Calculated properties

1. CaRuNiGa₂ (1 0 0) surface (I-4m2, No. 119), 6.2 Å film: r2SCAN specific surface energy 1.58 J/m²
2. HgZn₇S₈ (Cm, No. 8): r2SCANh calculated widest DOS gap near the Fermi level EF 2.587 eV, calculated ε(lowest unoccupied) − ε(highest occupied) 2.587 eV
3. KTlO₂ (11-20) surface (R-3m, No. 166), 5.2 Å film: HSE06 E_vac − E_CBM 2.52 eV
4. M'-YTaO₄ (P2/c, No. 13), indium atom occupying a tantalum lattice site, 1 in 4: WC calculated widest DOS gap near the Fermi level EF 3.716 eV, calculated ε(lowest unoccupied) − ε(highest occupied) 0.119 eV; vs expt.: YTaO4 (P2/c): optical gap 5.1 eV (at an unstated temperature, from absorption and luminescence, on a powder)
5. TiV₅ (1 1 0) surface (C2/m, No. 12), 10.9 Å film: r2SCAN specific surface energy 2.58 J/m²
6. Ti₃Ta₂NbRu₆ (I4mm, No. 107), neutral titanium vacancy defect (site 3 of 3), 24-atom cell, from the pure elements: HSE06 (remark: doubtful: it includes the strain energy of another functional's geometry) energy of formation 1.91 eV
7. YCo₄Sn₆ (0 0 1) surface (I-42m, No. 121), 13.9 Å film: PET-OMat-S (machine-learned potential) specific surface energy 0.91 J/m²
8. Ti₂NbPd₈ (0 0 1) surface (C2/m, No. 12), 18.0 Å film: PBEsol density of states N(E) averaged over approximately EF ± 0.2 eV 0.575 states/eV per atom
9. TaS₅ (P2₁/m, No. 11): LDA (remark: doubtful: it includes the strain energy of another functional's geometry) formation energy from the elements -0.64 eV per atom
10. In₆Te₃SeS₄ (P1, No. 1): LDA (remark: doubtful: it includes the strain energy of another functional's geometry) formation energy from the elements -0.53 eV per atom
11. ZrBi (0 0 1) surface (P2₁3, No. 198), 5.8 Å film: LDA density of states N(E) averaged over approximately EF ± 0.4 eV 0.663 states/eV per atom
12. KNaMg₂P₂ (P4mm, No. 99), neutral potassium on the sodium site, 24-atom cell: LDA calculated widest DOS gap near the Fermi level EF 1.520 eV, calculated ε(lowest unoccupied) − ε(highest occupied) 1.520 eV